Simulation summary

According to r2SCAN, AlZnTi (P6_3/mmc, #194) has a formation energy of -0.36 eV/atom.
At the MACE-MPA-0 (machine-learned potential) level, AGSe (Ama2, #40) shows a formation energy of -0.41 eV/atom. In experiments on AgGaSe2 (I-42d), the formation enthalpy is -239.4 kJ/mol (298 K, EMF).
According to MS-B86bl, Rh5Cr (P4/mmm, #123) (+2.4% uniaxial strain along [100], other dimensions held) has a calculated band gap of 0.00 eV.
At the LDA level, scandium oxyiodide (C2/m, #12) shows a hole mass (harmonic mean over directions) of 0.677 m_e.
At the r2SCAN+D3(BJ) level, Sn3MgO4 (I4mm, #107) (+2.4% shear strain between [110] and [001]) shows a calculated band gap of 1.09 eV.
At the HSE03 level, CoNi5 (Amm2) shows a calculated band gap of 0.00 eV.
At the AM05 level, Ca2AgBiSe4 (P2/m) shows a hole mass (harmonic mean over directions) of 0.389 m_e.
At the r2SCAN level, Na4TlCl5 (Immm, #71) shows a volume of 24.7 Å³/atom.
At the SevenNet-0 (machine-learned potential) level, Ca3SeTe2 (P-3m1, #164) shows an elastic constant C44 of 24.20 GPa, a Poisson's ratio (Hill average) of 0.285, a longitudinal speed of sound in a polycrystal of 4.136 km/s, a transverse speed of sound in a polycrystal of 2.268 km/s and an elastic Debye temperature of 240.2 K.
At the PET-OMat-S (machine-learned potential) level, K2CdGeSe3S (Cmm2) shows a formation energy of -0.81 eV/atom.
At the rVV10 level, C6H6S6 (P2_1/c, #14) shows a mean electron effective mass of 1.41 m_e.
According to HSE06, CdZnCaSeO6 (R3, #146) (on the lattice of CaZnCdTeO6) has a median energy of the optical transitions of 10.44 eV.
According to r2SCAN, In5CuAu4 (P3m1, #156) has a density of states within about 0.2 eV of the Fermi level of 0.310 states/eV per atom.
At the PET-OMat-S (machine-learned potential) level, AlGaPd2Mg4 (P-6m2, #187) shows a bulk modulus of 75 GPa.
At the PBEsol level, MgCdBe2S4 (P3m1) shows a static dielectric constant of 8.4.
At the WC level, TlPt6Cr (P4/mmm, #123) (remark: doubtful: it includes the strain energy of another functional's geometry) shows a formation energy of -0.14 eV/atom.
According to r2SCAN, BiScY2S6 (C2/m, #12) has a calculated smallest direct gap of 1.040 eV.
At the r2SCAN level, Sr7Bi3O2 (I4/mmm) shows a formation energy of -1.69 eV/atom.
According to SevenNet-l3i5 (machine-learned potential), Ni2PtTa (P4/mmm, #123) (remark: without LO-TO splitting) has a highest zone-center phonon frequency of 212 cm-1.
At the TASK level, C6H10O6 (C2, #5) (at 6 GPa) shows a calculated smallest direct gap of 4.980 eV.
At the MACE-MPA-0 (machine-learned potential) level, Al2SnC (R-3m, #166) shows a lowest optical phonon at the zone centre (negative if imaginary) of 40.32 cm⁻¹.
According to LAK, sodium nickel fluoride (Pm-3m, #221) has a net magnetic moment of 0.00 μB/atom. Measurements on NaNiF3 (phase not stated) find a saturation moment per atom of 0.0118 μB (in a saturating field, 77 K, weak ferromagnetic moment of canted antiferromagnet).
According to PBEsol, NiCeSi (P6_3/mmc, #194) has a bulk modulus of 113 GPa.
According to PET-OMat-S (machine-learned potential), Ni3Nb (P6_3/mmc, #194) has a formation energy of -0.27 eV/atom. In the lab, Ni3Nb (Pmmn) shows a formation enthalpy of -127.2 kJ/mol (powder, calorimetry).
At the HSEsol level, Al2MnTa (P4/mmm, #123) (on the lattice of VMnAl2) shows a net magnetic moment of 0.81 μB/atom.
At the PET-OMat-S (machine-learned potential) level, Ru4Zr2HfGe4 (Immm, #71) shows a lowest optical phonon at the zone centre (negative if imaginary) of 54.51 cm⁻¹.
At the rev-vdW-DF2 level, HgO (P3221) (-0.75% biaxial strain in the (10-10) plane) (remark: doubtful) shows a hole mass (harmonic mean over directions) of 1.578 m_e.
At the r2SCAN level, PtCeSi (P6_3/mmc, #194) shows a bulk modulus of 122 GPa.
At the LDA level, manganese selenide (P-3m1, #164) (remark: not the ground state) shows a net magnetic moment of 1.12 μB/atom.
According to HSE06, La2Y4Au4ZnAgIn6 (Imm2) has a volume of 23.8 Å³/atom.
At the LC-ωPBE level, C9H5N (P-1, #2) (+0.75% biaxial strain in the (001) plane) shows a calculated band gap of 9.09 eV.
At the r2SCAN level, PdAuSb2 (P-3m1) (at 2 GPa) shows a volume of 21.8 Å³/atom.